DFT results

As2 Hg1 Na4 [R$\bar{3}$m]; G0W0 with the Wannier-Mott model (from r2SCAN) (remark: estimated for the indirect exciton, with the direct one at 1.83 eV, and with the binding by the Wannier-Mott model); calculated optical bandgap at the G0W0/BSE level 1.63 eV
alpha-strontium cyanamide; G0W0 with the Bethe-Salpeter equation (from r2SCAN) (remark: estimated for the indirect exciton, with the direct one at 5.31 eV); calculated optical bandgap at the G0W0/BSE level 4.69 eV
ordered Li$_2$Zr$_{0.5}$Ti$_{0.5}$O$_3$ [C2]; G0W0 with the Bethe-Salpeter equation (from r2SCAN); calculated optical bandgap at the G0W0/BSE level 4.63 eV; lowest G₀W₀-BSE excitation energy at Q = 0 4.70 eV; calculated electron–hole binding energy counted in the optical gap E$_{opt}$ 1.13 eV
K2HfS3 [C2/c]; G0W0 with the Bethe-Salpeter equation (from r2SCAN) (remark: estimated for the indirect exciton, with the direct one at 3.67 eV); calculated optical bandgap at the G0W0/BSE level 3.57 eV
Ba2CaMoO6 [Fm-3m]; G0W0 with the Bethe-Salpeter equation (from r2SCAN); calculated optical bandgap at the G0W0/BSE level 2.96 eV; lowest G₀W₀-BSE excitation energy at Q = 0 3.01 eV; calculated electron–hole binding energy counted in the optical gap E$_{opt}$ 0.87 eV
potassium tetraiodozincate [P2$_1$]; G0W0 with the Bethe-Salpeter equation (from r2SCAN); calculated optical bandgap at the G0W0/BSE level 4.64 eV; lowest G₀W₀-BSE excitation energy at Q = 0 4.64 eV; calculated electron–hole binding energy counted in the optical gap E$_{opt}$ 0.92 eV
Ga1 Ho3 S6 [Cmc2$_1$]; G0W0 with the Bethe-Salpeter equation (from r2SCAN) (remark: 4f levels left out); calculated optical bandgap at the G0W0/BSE level 3.38 eV; lowest G₀W₀-BSE excitation energy at Q = 0 3.40 eV; calculated electron–hole binding energy counted in the optical gap E$_{opt}$ 0.22 eV [lab value: band gap 3.03 eV (powder, optical absorption edge)]
Br1 Cl1 H1 Sc1 [P6$_3$mc]; G0W0 with the Bethe-Salpeter equation (from r2SCAN); calculated optical bandgap at the G0W0/BSE level 4.14 eV; lowest G₀W₀-BSE excitation energy at Q = 0 4.23 eV; calculated electron–hole binding energy counted in the optical gap E$_{opt}$ 0.56 eV
CsGaSe$_2$-mC16; G0W0 with the Bethe-Salpeter equation (from r2SCAN); calculated optical bandgap at the G0W0/BSE level 3.57 eV; lowest G₀W₀-BSE excitation energy at Q = 0 3.61 eV; calculated electron–hole binding energy counted in the optical gap E$_{opt}$ 0.78 eV
BBO [P2$_1$/c]; G0W0 with the Bethe-Salpeter equation (from r2SCAN); calculated optical bandgap at the G0W0/BSE level 7.15 eV; lowest G₀W₀-BSE excitation energy at Q = 0 7.21 eV; calculated electron–hole binding energy counted in the optical gap E$_{opt}$ 1.31 eV [lab value: BaB2O4 (β, R3c): band gap 6.2 eV (single crystal, 298 K, direct)]
potassium orthovanadate [P2$_1$/m]; G0W0 with the Bethe-Salpeter equation (from r2SCAN); calculated optical bandgap at the G0W0/BSE level 3.93 eV; lowest G₀W₀-BSE excitation energy at Q = 0 3.98 eV; calculated electron–hole binding energy counted in the optical gap E$_{opt}$ 2.88 eV
Be1 Cl3 I1 K2 [P2$_1$]; G0W0 with the Bethe-Salpeter equation (from r2SCAN); calculated optical bandgap at the G0W0/BSE level 6.31 eV; lowest G₀W₀-BSE excitation energy at Q = 0 6.34 eV; calculated electron–hole binding energy counted in the optical gap E$_{opt}$ 1.01 eV